Computed values

formula  space group  case  method  result  measured
zincblende HgSe  F$\bar{4}$3m  -  PBEsol  mean atomic volume 29.0 Å³ per atom  volume 28.15 Å³/atom (diffraction)
magnesium cadmium zinc oxide Mg$_{3}$CdZn$_{2}$O$_{6}$  Cm  +1.2% biaxial strain in the (001) plane  PBEsol+D3  elastic strain energy 1.438 meV/atom; half-trace of the in-plane stress tensor (compression negative) 1.458 GPa  -